First-principles data

Formula	Symmetry	System	Theory	Computed smallest direct gap [eV]	lab value
ZrCl4	P2/c	+2.4% biaxial strain in the (010) plane, other dimensions held	r2SCAN+rVV10	4.045	-
KLaSn<sub>2</sub>O<sub>6</sub>	Amm2	+2% biaxial strain in the (010) plane	r²SCAN	1.880	-
BaSr2S3	P-3m1	-	GGA-PBEsol	2.443	-
LaLuAl<sub>2</sub>O<sub>6</sub>	P-3m1	+0.75% biaxial strain in the (11-20) plane	HSE06@PBE	5.464	-
Ca2Ta2O7	Fd-3m	+1.5% biaxial strain in the (111) plane, other dimensions held	HSE06@PBE	4.288	-
InGaP<sub>2</sub>	Cm	-0.5% biaxial strain in the (001) plane	GGA-PBEsol	0.947	unstrained Ga0.5In0.5P (alloy, F-43m): band gap 1.9 eV (298 K, direct, random alloy (disordered Ga/In))
Sb<sub>2</sub>Te<sub>3</sub>	-	2D sheet, +1.6% uniaxial strain along a shortest lattice vector	HSE06@PBE	1.126	-
SnO<sub>2</sub>	I4<sub>1</sub>/amd	on the lattice of TiO2	GGA-PBE	3.780	unstrained SnO2 (P42/mnm): band gap 3.6 eV (bulk)
cubic ZrO<sub>2</sub>	Fm-3m	-	GW (G0W0 from PBE)	5.185	ZrO2 (monoclinic, P21/c): smallest direct gap 5.3 eV (electron energy loss spectroscopy)
MoSeTe	R3m	+2.4% biaxial strain in the (0001) plane, other dimensions held	GW (G0W0 from PBEsol)	1.489	-
NaCl-type BaTe	-	-	rSCAN	2.316	-
GeSi<sub>2</sub>N<sub>4</sub>	Cc	-	GGA-PBE	3.220	-